Ruddlesden-Popper Sr2TiO4 [I4/mmm]
functional: HSEsol
computed energy band gap: 3.56 eV
experiment: band gap = 3.5 eV (powder, UV-Vis against BaSO4)

monoclinic H4B2O4 [P2_1/c, #14]
functional: B3LYP
remark: it relaxed far from the starting structure
average volume per atom: 19.7 Å³ per atom
experiment: volume = 8.98 Å³/atom (273 K, diffraction)

tetragonal V5Ge3 [I4/mcm, #140]
functional: SCAN
a: 9.520 Å
c-axis lattice parameter: 4.788 Å
experiment: a = 9.566, c = 4.841 Å (polycrystal, powder X-ray diffraction)

AlAs
functional: rVV10
a: 5.754 Å
experiment: a = 5.661 Å (zincblende, 298 K)